First-principles data

Calculations on LiYPdGe (space group F-43m) with DFT (PBEsol) yield a formation energy of -0.8 eV/atom.
With HSE06+D3, we obtain for AuS (gold monosulfide) (space group C2/m) ((100) biaxial strain, ε = -2.25%) a volume per atom of 22 A^3/atom.
Calculations on Ta2Nb3WC4 (space group Pm) with PET-MAD-S 1.6 (machine-learned potential) yield a bulk modulus K of 241 GPa.
Calculations on Ba2SrIn (space group P4mm) with PET-OMAD-S (machine-learned potential) yield a volume per atom of 46 A^3/atom.
With HSE06 hybrid DFT, we obtain for ordered Hg0.75Zn0.25S0.75Te0.25 (space group Pm) a volume per atom of 27 A^3/atom.
With HSEsol, we obtain for LaTaAs (space group P4/nmm) an elastic stiffness constant C11 of 132.9 GPa, an elastic stiffness constant C12 of 156.2 GPa, an elastic stiffness constant C13 of 55.53 GPa, an elastic stiffness constant C33 of 140.8 GPa and an elastic stiffness constant C44 of 53.64 GPa.
With DSH, we obtain for AgCdIrH6 (space group F-43m) a computed smallest direct gap of 4.923 eV.
Calculations on GaAlNSb (space group Pmc21) with PET-OMAD-S (machine-learned potential) yield a formation energy of -0.3 eV/atom.
Calculations on RbKNa4H6 (space group C2/m) with r2SCAN meta-GGA yield a formation energy of -0.3 eV/atom.
With HSE06+BSE, we obtain for HfSiO4 (hafnium silicate) (space group I41/amd) a binding energy E_bind of the lowest momentum-direct exciton of 1.037 eV, a lowest bright exciton energy of 6.588 eV and a 589 nm refractive index with excitonic contributions included of 2.011.
With PET-OMat-S (machine-learned potential), we obtain for NbAs2 (space group C2/m) (-1.5% biaxial strain in the (100) plane) (remark: without LO-TO splitting) a top zone-centre optical mode of 271 1/cm. Experiment gives unstrained NbAs2 (monoclinic, C2/m) a highest zone-centre phonon of 300 cm⁻¹ (single crystal, 10 K, polarized Raman scattering).
Calculations on Li5HF4 (space group R-3m) ((0001) biaxial strain, ε = +1%) with DFT (PBEsol) yield a total (electronic + ionic) dielectric constant of 10.
Calculations on AgBO2 (space group I-42d) with RPA@r²SCAN yield a formation energy of -1.6 eV/atom.
With vdW-DF3-opt1, we obtain for LaRhPdAu (space group Pmmm) a mean density of states in a window of roughly ±0.2 eV centred on E_F of 0.426 states/eV per atom and a mean magnitude of the group velocity on the Fermi surface of 5.005 10⁵ m/s.
Calculations on Pt7Cu (space group Fm-3m) with GFN1-xTB (tight binding) yield a volume per atom of 17 A^3/atom. As measured, Pt7Cu (Fm-3m) has a volume of 14.77 Å³/atom (diffraction).
Calculations on Ba3Lu4O9 (space group R32) ((0001) biaxial strain, ε = +1%) with r2SCAN meta-GGA yield a total energy per atom referenced to zero strain of 2.615 meV per atom and a direction-averaged in-plane stress σ_ip (positive for tension) of 2.574 GPa.
Calculations on YScAlN3 (space group P3m1) (+2% uniaxial strain along [0001], other dimensions held) with HSE06 hybrid DFT yield a computed energy gap of 1.3 eV.
Calculations on Nb4CN3 (space group P2/m) with r2SCAN meta-GGA yield a volume per atom of 11 A^3/atom.
Calculations on CaLa2CrO6 (space group R-3) with DFT-LDA yield a mean density of states in a window of roughly ±0.2 eV centred on E_F of 0.587 states/eV per atom, a spin polarization near E_F of 100 % and a largest on-site spin moment of 1.843 μ_B.
Calculations on hexagonal Gd2O3 (space group P-3m1) (-1.2% biaxial strain in the (10-10) plane) with rigid-ion Morse (force field) yield a total energy per atom referenced to zero strain of -0.920 meV per atom and a direction-averaged in-plane stress σ_ip (positive for tension) of 0.816 GPa.
Calculations on Cu3Au-type PtCu3 (+3% [110] uniaxial strain, lateral dimensions fixed) with r2SCAN meta-GGA yield a frequency of the lowest Γ-point optical mode (negative values denote imaginary frequencies) of 126.7 1/cm.
Calculations on cubic diamond (carbon) (+2.4% biaxial (110) strain at constant perpendicular cell length) with DFT (PBEsol) yield a total energy per atom referenced to zero strain of 23.26 meV per atom and a direction-averaged in-plane stress σ_ip (positive for tension) of 27.38 GPa.
With BEEF-vdW, we obtain for MgThBr6 (space group P-31m) a bulk modulus K of 10 GPa.
With r²SCAN+D3(BJ), we obtain for YHAt2 (space group P63/mmc) a formation energy of -1.4 eV/atom.